CoRh7 (Fm-3m, #225); PBEsol+SOC (remark: not the ground state); magnetic moment per atom: 0.42 μB per atom
BaFe2O6 (P-31m, #162); WC (remark: not the ground state); magnetic moment per atom: 0.64 μB per atom
Cu2GeMnS4 (I-4, #82); r2SCAN+rVV10; magnetic moment per atom: 0.00 μB per atom
OSe2VY (C2/m, #12), at 10 GPa; HISS; magnetic moment per atom: 0.40 μB per atom
Co5Si (Cmmm, #65); hybrid DFT (HSE06); magnetic moment per atom: 1.47 μB per atom
Zr2VIn3 (R-3m); WC; magnetic moment per atom: 0.17 μB per atom
B2 FeV, -2% biaxial strain in the (001) plane; r2SCAN+SOC (remark: doubtful); magnetic moment per atom: 0.40 μB per atom; vs measured: unstrained FeV (Pm-3m): saturation moment per atom 0.41 μB (saturation magnetisation)
CuP2Tb (I-4m2, #119); DFT (PBEsol); magnetic moment per atom: 1.44 μB per atom
CuF5Fr2 (P4/mmm, #123); LAK; magnetic moment per atom: 0.25 μB per atom
Fe3Ge (Fm-3m, #225), +2.4% uniaxial strain along [111]; hybrid DFT (HSE06); magnetic moment per atom: 2.13 μB per atom; vs measured: unstrained Fe3Ge (Fm-3m): saturation moment per atom 1.323 μB (saturation magnetisation)
Fe4Mo (Fmmm, #69); r2SCAN+rVV10; magnetic moment per atom: 1.85 μB per atom
MnNi2Al3 (P4/mmm); DFT (LDA); magnetic moment per atom: 0.32 μB per atom